Pd$_3$Lu (Pm-3m); PET-OMat-S (machine-learned potential); volume 16.9 Å³ per atom [expt.: volume 16.35 Å³/atom (diffraction)]
B1 rubidium bromide; PBE+D4; volume 42.1 Å³ per atom [expt.: volume 40.65 Å³/atom (diffraction)]
AlCo$_2$Ta (P4/mmm); r²SCAN; volume 12.6 Å³ per atom
InI (Cmcm); PET-OMAD-S (machine-learned potential); volume 34.5 Å³ per atom [expt.: volume 37.20 Å³/atom (diffraction)]
B1 strontium sulfide; GGA-PBEsol; volume 26.7 Å³ per atom [expt.: volume 27.27 Å³/atom (diffraction)]
ilmenite-type LiNbO3 (R-3); PET-OMAD-S (machine-learned potential); volume 11.0 Å³ per atom [expt.: volume 11.26 Å³/atom (diffraction)]
yttrium tantalate (I4$_1$/amd); GGA-PBE; volume 15.0 Å³ per atom [expt.: YTaO4 (P2/c): volume 12.25 Å³/atom (diffraction)]
2H-silicon; GGA-PBE; volume 20.4 Å³ per atom [expt.: Si (Fd-3m): volume 20.02 Å³/atom (diffraction)]
Ag$_3$KCl$_4$ (Pm-3m); GGA-PBE; volume 23.9 Å³ per atom
hexagonal magnesium diboride, at 20 GPa; r²SCAN; volume 8.6 Å³ per atom [expt.: MgB2 (P6/mmm) at ambient pressure: volume 9.68 Å³/atom (diffraction)]
ordered AlSb$_{0.5}$P$_{0.5}$ (R-3m); PET-OMAD-S (machine-learned potential); volume 19.1 Å³ per atom
B2 ruthenium aluminide (Pm-3m), at 5 GPa; GGA-PBEsol; volume 12.9 Å³ per atom [expt.: RuAl (Pm-3m) at ambient pressure: volume 13.39 Å³/atom (diffraction)]
NaNCO (R3m), -1% biaxial strain in the (11-20) plane; PET-OMat-S (machine-learned potential); volume 14.7 Å³ per atom [expt.: unstrained NaNCO (R3m): volume 13.93 Å³/atom (diffraction)]
copper, +2% uniaxial strain along [111]; PBE+D3; volume 11.4 Å³ per atom [expt.: unstrained Cu (Fm-3m): volume 11.81 Å³/atom (diffraction)]
zircon-type lanthanum vanadate; GGA-PBEsol; volume 14.9 Å³ per atom [expt.: LaVO4 (P21/c): volume 13.91 Å³/atom (diffraction)]
γ-molybdenum monocarbide, +1.5% uniaxial strain along [11-20]; r²SCAN; volume 10.4 Å³ per atom